Sc₃Ga₃WO₁₂ in R3 by optB86b-vdW (remark: doubtful) → m_e* 3.14 m₀
LaB6 in Pm-3m, at 5 GPa by PBEsol → lowest optical phonon frequency at Γ (imaginary shown as negative) 197.2 1/cm
FePtPdNi in Pmmm, uniaxial [001] strain of -2% by optB86b-vdW → computed electronic band gap 0.00 eV
MoTiSe₂Te₂ in P3m1 by rev-vdW-DF2 → average volume per atom 23.6 Å3/atom
La4Y2O9 in C2/m, +2% biaxial strain in the (001) plane by PBE (remark: doubtful) → m_e* 1.44 m₀
BAl₅N₅P in P3m1, under uniaxial strain of +2.4% in the [0001] direction, other dimensions fixed by PBEsol → m_e* 0.64 m₀
YTiO₃ in Pm3̄m by PBE → average volume per atom 11.7 Å3/atom; vs lab value: YTiO3 (Pnma): volume = 11.55 Å³/atom (293 K, diffraction)
VPtS₂Se₂ in P3m1, in the SnPtS₂Se₂ lattice by PBE+D3(BJ) → average distance from each atom to its closest neighbor 2.471 Å, mean distance d_avg of the 6 nearest atoms from the V site 2.513 Å
GdCo₁₂Si₆ in R3̄m by PBE+U → average volume per atom 12.6 Å3/atom
Ge₂Sb₂Te₅ in Cm, uniaxial [001] strain of -3% by PBE → elastic strain energy 5.729 meV atom⁻¹, σ (uniaxial, tension positive) -1.947 GPa
high cristobalite (SiO₂), uniaxial [001] strain of -2.4% by PBE → average volume per atom 17.3 Å3/atom; vs lab value: unstrained SiO2 (Fd-3m): volume = 15.04 Å³/atom (diffraction)
Cu4OS in P-43m, -1% uniaxial strain along [111] by PBEsol → cell length a 4.541 Å, mass density 5.361 g/cm^3, average distance from each atom to its closest neighbor 1.880 Å, shortest center-to-vertex distance in the S coordination polyhedron 2.095 Å, maximum distance from S to its first-shell neighbors 2.096 Å, mean strain normal to the load axis 0.503 %